Computed values

## CoPu2 [No. 189]
SOGGA results
magnetic moment: 3.41 μB per atom

## FeCu2 [Fmmm], -0.75% biaxial strain in the (001) plane
GAM results
remark: not the ground state
magnetic moment: 0.00 μB per atom

## tellurite (O2Te), +1.6% uniaxial strain along [001]
HSE06+BSE results
refractive index at 589 nm with excitons: 2.352
observed: unstrained O2Te (tellurite, orthorhombic, Pbca): refractive index 2.18 (at 671 nm)

## CoPd2PtSi4 [No. 6]
r2SCAN+rVV10 results
remark: doubtful: it includes the strain energy of another functional's geometry
formation energy: -0.56 eV per atom

## orthorhombic MnCoSi [Pnma], -1% uniaxial strain along [010]
TM results
density of states within about 0.4 eV of the Fermi level: 0.492 states/eV per atom
spin polarisation near the Fermi level: -29.90 %
largest spin moment on one atom: 3.087 μB
observed: unstrained MnCoSi (Pnma): ordered moment 2.2 μB (powder, for Mn, neutron diffraction)

## In2AlN3 [P3m1], +1% uniaxial strain along [0001]
LAK results
hole mass (harmonic mean over directions): 0.411 m_e

## Cu2ZnGeS2Te2 [C2], +2.4% biaxial strain in the (001) plane
SevenNet-l3i5+D3(BJ) (machine-learned potential) results
volume: 22.6 Å³ per atom

## CrPt9Ti2 [No. 123], -3% biaxial strain in the (110) plane, other dimensions held
PBEsol+DMFT results
largest lasting moment of a d shell in the paramagnet: 3.650 μB
largest instantaneous moment of a d shell: 3.852 μB

## C18H12N2Se2 [No. 2], at 6 GPa
HSE06+D3(BJ) results
density of states within about 0.4 eV of the Fermi level: 0.045 states/eV per atom

## AsNbTi [No. 129]
GGA-PBEsol results
lowest optical phonon at the zone centre (negative if imaginary): 63.23 cm⁻¹

## In4S4Sn [No. 205], on the lattice of In4SnSe4
HSE results
computed smallest direct gap: 1.787 eV
hole mass (harmonic mean over directions): 0.542 m_e

## Co3Ge4Pt [No. 12], on the lattice of Co3NiGe4
SevenNet-0 (machine-learned potential) results
bulk modulus: 187 GPa

## AlB2V2 [No. 65], on the lattice of Mn2AlB2
v2-sregTM results
density of states within about 0.2 eV of the Fermi level: 0.754 states/eV per atom
spin polarisation near the Fermi level: 0.13 %
largest spin moment on one atom: 0.327 μB

## CsBr [Pm-3m], on the lattice of TlBr
DD-r2SCANH results
computed smallest direct gap: 6.939 eV
observed: unstrained CsBr (CsCl type, Pm-3m): band gap 7.3 eV (mostly low-temperature values)

## As2CdNa4 [No. 166]
optB88-vdW results
computed band gap: 0.47 eV

## B7BrMn3O13 [No. 219], spins up-up-down
DFT-LDA results
largest spin moment on one atom: 4.567 μB
energy relative to the parallel start: -2.718 meV per Mn atom

## Ag2Al6CoRu [No. 156], -2.4% biaxial strain in the (10-10) plane
r2SCAN+rVV10+SOC results
volume: 15.2 Å³ per atom

## C3H3BrN2O3 [No. 11]
HSE06+D3 results
electron effective mass: 4.26 electron masses

## HfSi8Ta2Ti [No. 3]
optB86b-vdW results
density of states within about 0.4 eV of the Fermi level: 0.280 states/eV per atom

## CaGe2MgP4 [No. 82], on the lattice of CaMgSi2P4
DFT-LDA results
electron effective mass: 0.23 electron masses

## AgMgPd2 [No. 123]
GGA-PBEsol results
lowest optical phonon at the zone centre (negative if imaginary): 113.5 cm⁻¹

## Lu2NiO4 [No. 69]
HSE results
largest spin moment on one atom: 1.627 μB

## ZrGa2-type Al2Ti, +2.25% biaxial strain in the (100) plane
GGA-PBEsol results
computed band gap: 0.00 eV

## RhRuTi6 [No. 139]
MS-PBEl results
computed band gap: 0.00 eV

## 2H-WTe2 [P63/mmc], -1.5% uniaxial strain along [11-20]
HSE results
reflectance at 589 nm: 41.54 %
refractive index at 589 nm: 4.406
extinction coefficient at 589 nm: 0.960
refractive index at 193 nm: 1.618
extinction coefficient at 193 nm: 2.507

## C3Sc2Ti [No. 164]
MACE-MPA-0 (machine-learned potential) results
formation energy: -0.47 eV per atom

## AsCa2N3 [No. 36]
HSE results
density: 3.616 g/cm³
mean distance to the nearest neighbour: 1.984 Å
lattice constant a: 11.11 Å
lattice constant b: 6.417 Å
lattice constant c: 5.080 Å
mean distance from the Ca site to its 4 nearest neighbours: 2.415 Å

## Cl12ReTe2 [No. 2], -2.4% uniaxial strain along [001]
B1WC results
computed band gap: 2.11 eV

## Ag2P2S7 [No. 12]
BEEF-vdW results
computed band gap: 0.00 eV

## YGe3 [Cmcm], at 2 GPa
r2SCAN+SOC results
computed band gap: 0.00 eV

## hexagonal PRuZr
AM05 results
volume: 14.8 Å³ per atom

## ZrSc2Pt3In3 [Amm2]
HSE results
density of states within about 0.2 eV of the Fermi level: 0.411 states/eV per atom